Simulation summary

crystal	symmetry	case	method	G [GPa]	Young modulus [GPa]	measured
Mn6Fe2W3O18	#1	-	r2SCAN+U	55	145	-
KCoO2	#33	-	r2SCAN+U	23	62	-
SrCa(CO3)2	#148	-	r²SCAN	27	72	-
Os6B5	#194	without spin polarization	r²SCAN	229	572	-
CsPF6	#216	-	r²SCAN	1	4	-
V8Mn5Al3	#160	-	r²SCAN	68	165	-
NaCaGd2Y3O5Br2Cl4	Cm	-	r²SCAN	12	32	-
Co3Pd3GeSi2	#189	-	r²SCAN	65	174	-
Zr3N4	#63	-	r²SCAN	123	313	Zr3N4 (Pnma): Young's modulus = 171.5 GPa (film, mean of five paired hardness and modulus readings)
CaSc2O4	#63	-	r²SCAN	90	228	-
Nb2Mn4Ga3C3	#63	-	r²SCAN	100	241	-
Li2NiMo3N6	#182	-	r²SCAN	109	277	-
K2Fe5Ge6O19(OH)3	#143	-	r2SCAN+U	72	187	-
FeV3S4Cl4	#9	-	r2SCAN+rVV10	18	45	-
PtTi4N3	#194	-	r²SCAN	98.8	262	-
Ta2VNi6Ga3	#71	-	r²SCAN	50	140	-
NiGaAl	F-43m	-	r²SCAN	50	133	-
K4TlAgS4	I222	-	r²SCAN	8	22	-
Mn5Ge2SiB	#63	-	r²SCAN	94	235	-
HoVO4	#14	-	r²SCAN	50	132	-
Cd7CoCr22S40	C2	-	r²SCAN	35	92	-
MnV4O5	#166	-	r2SCAN+U	94	240	-
MnCo2B2	#65	-	r²SCAN	113	284	-
LaFe2Si2	#139	-	PBEsol	77	192	-